Computed values

[DFT (PBEsol)] gamma-TiAl (P4/mmm), -3% biaxial strain in the (001) plane: volume = 15.3 Å³/atom
[PET-OMAD-S (machine-learned potential)] MgGeN2 (P3m1): volume = 12.0 Å³/atom
[SevenNet-l3i5 (machine-learned potential)] HfTaC2 (P-3m1): volume = 12.5 Å³/atom
[DFT (PBEsol)] InAl2As3 (No. 156): volume = 24.6 Å³/atom
[DFT-LDA] fcc Al, ε_biax = +1.6% in the (111) plane: volume = 16.1 Å³/atom [measured: unstrained Al (Fm-3m): volume 16.41 Å³/atom (diffraction)]
[DFT-LDA] rocksalt PbTe: volume = 32.7 Å³/atom [measured: volume 33.36 Å³/atom (120 K, diffraction)]
[DFT (PBE)] L12 LaPd3: volume = 19.2 Å³/atom [measured: volume 18.85 Å³/atom (diffraction)]
[DFT-LDA] wurtzite ZnO (P63mc), at 6 GPa: volume = 10.9 Å³/atom [measured: ZnO (P63mc) at ambient pressure: volume 11.90 Å³/atom (298 K, diffraction)]
[MACE-MPA-0 (machine-learned potential)] fcc Cu, ε_biax = +0.8% in the (001) plane: volume = 12.1 Å³/atom [measured: unstrained Cu (Fm-3m): volume 11.49 Å³/atom (180 K, diffraction)]
[DFT (PBEsol)] rocksalt SrSe (No. 225): volume = 29.6 Å³/atom [measured: volume 30.23 Å³/atom (diffraction)]
[PET-OMat-S (machine-learned potential)] B2 CuPd (Pm-3m): volume = 13.6 Å³/atom [measured: volume 13.34 Å³/atom (diffraction)]
[EAM (force field)] CuPt-type PtAg: volume = 15.3 Å³/atom
[WC] CaCu5 (No. 191): volume = 14.7 Å³/atom
[r2SCAN meta-GGA] K2S (Fm-3m): volume = 33.9 Å³/atom [measured: volume 33.65 Å³/atom (diffraction)]
[r2SCAN meta-GGA] Hf2Au (No. 139), ε_biax = +0.8% in the (001) plane: volume = 20.4 Å³/atom [measured: unstrained Hf2Au (I4/mmm): volume 20.19 Å³/atom (diffraction)]
[PET-MAD-S 1.6 (machine-learned potential)] ZrNb2C3 (P-3m1): volume = 11.8 Å³/atom